Calculated properties

Mg$_2$Ni$_3$Si Laves phase by r2SCAN+rVV10 => cell volume per atom 13 Å3/atom
orthorhombic TaRhPdAg (Pmmm) by r²SCAN => cell volume per atom 16 Å3/atom
trigonal La$_2$Ir (P-3m1) by rev-vdW-DF2 => cell volume per atom 34 Å3/atom
TiSe (P63/mmc), +1% uniaxial strain along [0001] by PET-OMAD-S (machine-learned potential) => cell volume per atom 17 Å3/atom [expt.: unstrained TiSe (P63/mmc): volume = 17.06 Å³/atom (diffraction)]
PdCoO$_2$ delafossite by GGA-PBEsol => cell volume per atom 10 Å3/atom
monoclinic Sr$_2$V$_2$O$_7$ (C2/m) by r2SCAN+D3(BJ) => cell volume per atom 16 Å3/atom [expt.: Sr2V2O7 (P41): volume = 14.50 Å³/atom (diffraction)]
CuPt-ordered GaAs$_{0.5}$Sb$_{0.5}$ (R3m) by PET-OMAD-S (machine-learned potential) => cell volume per atom 26 Å3/atom
Ti2NbCu (Fm-3m) by SevenNet-0 (machine-learned potential) => cell volume per atom 16 Å3/atom
trigonal ScInAl$_2$O$_6$ (P-3m1) by HSE06 => cell volume per atom 11 Å3/atom
M-type LuTaO$_4$ (C2/c) by MS0 => cell volume per atom 12 Å3/atom [expt.: LuTaO4 (P2/c): volume = 11.92 Å³/atom (diffraction)]
Cu3AsSe4 (I-42m), -0.8% uniaxial strain along [001] by HISS => cell volume per atom 21 Å3/atom
tetragonal LuRuZn$_2$ (I4/mmm) by GGA-PBEsol => cell volume per atom 16 Å3/atom
TaW4 (R-3m) by OFR2 => cell volume per atom 16 Å3/atom
VCoSi (F-43m) by PET-OMat-S (machine-learned potential) => cell volume per atom 13 Å3/atom [expt.: VCoSi (Pnma): volume = 12.23 Å³/atom (293 K, diffraction)]
monoclinic In$_4$Al$_2$AsPSb$_4$ (C2) by SG4 => cell volume per atom 30 Å3/atom
hexagonal RuIr$_3$ (P-6m2) by GGA-PBEsol => cell volume per atom 14 Å3/atom
rhombohedral MgRh$_5$ (R32), (0001) biaxial strain, ε = +2.4% by HSE12s => cell volume per atom 14 Å3/atom
tetragonal Ti$_2$WNi (P4/mmm) by r²SCAN => cell volume per atom 15 Å3/atom
In4NAs3 (R3m), -2.4% biaxial strain in the (0001) plane by r²SCAN => cell volume per atom 24 Å3/atom
cubic RbTaF$_6$ (Fm-3m) by HSE06 => cell volume per atom 26 Å3/atom
orthorhombic LaNi$_3$Zn$_2$ (Cmmm) by r2SCAN+rVV10 => cell volume per atom 15 Å3/atom
tetragonal ScTi$_4$Cu (P4/mmm) by PET-MAD-S 1.6 (machine-learned potential) (remark: doubtful: it relaxed to a cell whose proportions differ from the given one's by over 8%) => cell volume per atom 17 Å3/atom
hexagonal ZrAgAl (P-6m2), uniaxially strained by -0.75% along [0001] by LAK => cell volume per atom 19 Å3/atom
In2Al3P4Sb (R3m) by GFN1-xTB (tight binding) => cell volume per atom 24 Å3/atom